Computed values

At the DFT (PBEsol) level, GeIrMn$_{2}$ [P4/mmm] shows a ΔH$_{f}$ of -0.16 eV per atom.
At the PET-OMat-S (machine-learned potential) level, IrSnTe [P2$_{1}$/c] (-1.5% biaxial strain in the (001) plane) (remark: without LO-TO splitting) shows an ω$_{max}$(Γ) of 231 cm-1.
At the r²SCAN+D3(BJ) level, BrCl$_{2}$OV [C2/m] (remark: doubtful) shows a conduction-band effective mass of 2.11 m_0.
According to hybrid DFT (HSE06), hafnium(IV) oxide [C2/m] has a calculated E$_{g}$^dir of 6.904 eV. Experiment gives HfO2 (phase not stated) a smallest direct gap of 5.9 eV.
According to DFT (PBEsol), LuPb [Cmcm] (on the lattice of ScPb) (remark: without LO-TO splitting) has an ω$_{max}$(Γ) of 150 cm-1.
According to DFT (r2SCAN), MgO$_{6}$Pt$_{3}$ [Cmmm] has a calculated E$_{g}$^dir of 0.486 eV.
At the SevenNet-0 (machine-learned potential) level, CuSnZr [P$\bar{6}$m2] shows an elastic stiffness coefficient c$_{44}$ of 37.55 GPa, a frequency of the highest optical mode at Γ in the computed cell of 202.9 cm-1, a Poisson's ratio (Hill) of 0.396, a longitudinal acoustic velocity (polycrystalline average) of 4.347 km s⁻¹, a speed of sound (shear waves, polycrystal) of 1.801 km s⁻¹ and a Debye temperature from elastic constants of 225.6 K.
According to DFT (r2SCAN), CGaHfNb [P6$_{3}$mc] has a volume of 15.2 Å^3/atom.
At the DFT (r2SCAN) level, GePdTi [P$\bar{6}$2m] (+2.4% biaxial strain in the (0001) plane) shows a N(E) within ~0.2 eV of E$_{F}$ of 0.361 states/eV per atom, a strain energy of 8.977 meV/atom and a mean in-plane stress (negative in compression) of 3.810 GPa.
At the hybrid DFT (HSE06) level, Ni5SiAs [P4/mmm] shows an elastic stiffness coefficient c$_{33}$ of 264.0 GPa, an elastic stiffness coefficient c$_{44}$ of 93.00 GPa, a Poisson's ratio (Hill) of 0.344, a longitudinal acoustic velocity (polycrystalline average) of 6.032 km s⁻¹, a speed of sound (shear waves, polycrystal) of 2.944 km s⁻¹ and a Debye temperature from elastic constants of 436.5 K.
According to DD-RSH-CAM, strontium orthovanadate [R$\bar{3}$m] (-3.6% biaxial strain in the (0001) plane, other dimensions held) has a calculated E$_{gap}$ of 7.18 eV. In experiments on unstrained Sr3V2O8 (R-3m), the band gap is 3.45 eV (powder, 295 K, UV-visible diffuse reflectance).
According to DFT (PBEsol), Al$_{2}$Co$_{4}$GaSn [Pmmm] has a ΔH$_{f}$ of -0.34 eV per atom.
According to hybrid DFT (HSE06), ordered Cd$_{0.75}$Zn$_{0.25}$Pt [I4/mmm] has a ΔH$_{f}$ of -0.51 eV per atom.
According to hybrid DFT (HSE06), Ir$_{2}$PtTi$_{3}$ [P4/mmm] has a calculated E$_{gap}$ of 0.00 eV.
According to HISS, BrCl$_{5}$Cs$_{2}$Ge [I4mm] (+0.8% uniaxial strain along [110]) has a calculated E$_{g}$^dir of 3.859 eV, a strain energy of 0.071 meV/atom and a uniaxial normal stress (compression negative) of 0.090 GPa.
At the PBEsol+D3(BJ) level, stannic selenide [P6$_{3}$/mmc] shows a ΔH$_{f}$ of -0.20 eV per atom. When SnSe2 (P-3m1) is measured, the formation enthalpy is -0.4308 eV/atom (298 K).